Computed values

Task: estimate the RPBE result for trigonal PtSe2 (P-3m1) (remark: it relaxed far from the starting structure; without LO-TO splitting).
Answer: highest Γ-point phonon frequency 219 cm-1

Q: What does PBE0 give for hexagonal IrSi3 (P6_3mc)?
A: The a-axis lattice constant is 4.716 Å and the cell parameter along the c axis is 6.314 Å.
As measured, IrSi3 (P63mc) has a = 4.35, c = 6.63 Å (hexagonal).

Q: What does DFT (PBE) give for half-Heusler DyNiSb?
A: The volume is 21.4 Å³ per atom.
In the lab, it shows a volume of 20.92 Å³/atom (diffraction).

Task: estimate the r2SCAN meta-GGA result for D03 Fe3Ga (Fm-3m).
Answer: E_form -0.06 eV/atom

Task: estimate the AM05 result for InSb2S4Cl (C2/m).
Answer: volume 24.9 Å³ per atom
In the lab, InSb2S4Cl (C2/m) shows a volume of 24.32 Å³/atom (293 K, diffraction).

Q: What does r2SCAN meta-GGA give for orthorhombic Sr2SnS3F2 (Pnma)?
A: The a-axis lattice constant is 5.967 Å, the b-axis length is 18.898 Å and the cell parameter along the c axis is 5.975 Å.
Measurements on it find a = 5.936, b = 18.842, c = 5.949 Å (diffraction, on the paper's own axes).

Task: estimate the BLYP result for cubic RbMnF3.
Answer: Mn spin moment 4.19 μB

Q: What does r2SCANh give for rhombohedral LuCo3 (R-3m)?
A: The total magnetic moment per atom is 1.10 μ_B/atom.

Q: What does r2SCAN+D4 give for skutterudite CoAs3 (Im-3)?
A: The G_iso is 99.2 GPa, the Young's modulus (isotropic average) is 237 GPa, the aggregate Poisson's ratio is 0.192, the elastic stiffness c11 is 279 GPa, the elastic stiffness c12 is 52.5 GPa and the elastic stiffness c13 is 52.5 GPa.

Task: estimate the r2SCAN+D4 result for hexagonal NbAu2 (P6/mmm).
Answer: E_form -0.17 eV/atom

Task: estimate the rVV10 result for tetragonal CeC2.
Answer: total magnetic moment per atom 0.00 μ_B/atom

Q: What does DFT-LDA give for orthorhombic Cs2CuCl4 (Pnma)?
A: The sound velocity, longitudinal is 2.63 km/s, the transverse sound velocity is 1.19 km/s and the Debye temperature (ΘD) is 127 K.

Task: estimate the vdW-DF3-opt2 result for Bi2O2Se (I4/mmm).
Answer: volume 18.7 Å³ per atom
In experiments on it, the volume is 18.49 Å³/atom (diffraction).

Task: estimate the DFT-LDA result for B2 ScRh (Pm-3m).
Answer: volume 15.7 Å³ per atom
When it is measured, the volume is 16.45 Å³/atom (diffraction).

Task: estimate the HSE06+D3 result for cubic double perovskite Ba2YbTaO6.
Answer: Yb spin moment 0.98 μB

Task: estimate the PBE+D3 result for rutile-type ZnF2.
Answer: frequency of the highest optical mode at Γ with LO–TO splitting 496 cm-1

Task: estimate the r2SCANh result for kesterite Cu2ZnSnS4 (r2SCAN-optimized structure).
Answer: calculated Eg 1.13 eV

Q: What does rVV10 give for cubic CeB6 (Pm-3m)?
A: The a-axis lattice constant is 4.122 Å.
Experiment gives it a = 4.138 Å (cubic).

Q: What does RPBE give for orthorhombic LiCuVO4 (remark: it relaxed far from the starting structure)?
A: The Cu spin moment is 0.56 μB.
Experimentally, it has an ordered moment of 0.31 μB (orthorhombically distorted inverse spinel, single crystal, for Cu, elastic neutron diffraction).

Task: estimate the BEEF-vdW result for orthorhombic SrPbO3 (Pnma).
Answer: a-axis lattice constant 6.136 Å, b-axis length 8.518 Å and cell parameter along the c axis 5.984 Å
As measured, it has a = 5.955 Å (298 K, powder XRD, on the paper's own axes).

Q: What does r2SCAN with independent particles and r2SCAN's gap, at long wavelengths give for parascandolaite (KMgF3) (r2SCAN-optimized structure)?
A: The refractive index n is 1.44 and the optical anisotropy Δn is 0.000.
In the lab, KMgF3 (Pm-3m) shows a refractive index of 1.392 (at 589 nm).

Q: What does HSE06 hybrid DFT give for zincblende CdS (F-43m)?
A: The bulk modulus K is 59 GPa.
As measured, CdS (P63mc) has a bulk modulus of 62 GPa.

Task: estimate the optB86b-vdW result for monoclinic LiAlSi2O6 (C2/c).
Answer: calculated minimum vertical gap between the valence and conduction bands 5.67 eV

Task: estimate the r2SCAN+D4 result for α-MoO3 (Pnma).
Answer: a-axis lattice constant 13.993 Å, b-axis length 3.673 Å and cell parameter along the c axis 3.912 Å
Experiment gives MoO3 (Pnma) a = 3.962, b = 13.86, c = 3.697 Å (alpha, orthorhombic layered, powder, Pbnm setting, diffraction, on the paper's own axes).

Task: estimate the r2SCANh result for 1T-ZrS2 (P-3m1).
Answer: frequency of the highest optical mode at Γ with LO–TO splitting 355 cm-1

Task: estimate the optB86b-vdW result for trigonal Ca3Ga3TaSi2O14 (P321).
Answer: E_form -2.81 eV/atom

Q: What does MS2 give for rocksalt CsH (Fm-3m)?
A: The volume is 32.6 Å³ per atom.
In experiments on CsH (Fm-3m), the volume is 32.40 Å³/atom (diffraction).

Q: What does vdW-DF2 give for CoSb3 skutterudite?
A: The elastic stiffness c33 is 132 GPa, the elastic stiffness c44 is 38.9 GPa and the elastic stiffness c66 is 38.9 GPa.

Task: estimate the RPBE result for Bi2ZnB2O7 (Pba2).
Answer: εs 26.6
As measured, it has a static permittivity of 36.8 (orthorhombic, single crystal, 298 K, component eps11, constant stress).

Q: What does BLYP give for tetragonal FeTe (remark: it relaxed far from the starting structure)?
A: The volume is 58.0 Å³ per atom.
Experimentally, FeTe (P63/mmc) has a volume of 17.67 Å³/atom (diffraction).

Q: What does DFT (PBEsol) give for beta-CdP2 (P4_32_12) (remark: of the electrons alone, at long wavelengths)?
A: The refractive index n is 3.20 and the optical anisotropy Δn is 0.105.
In the lab, it shows a refractive index of 3.422 (single crystal, at 632.8 nm, in the basal plane, 293 K).

Q: What does vdW-DF-cx give for MnB4 (P21/c)?
A: The elastic stiffness c33 is 539 GPa, the elastic stiffness c44 is 237 GPa and the elastic stiffness c66 is 233 GPa.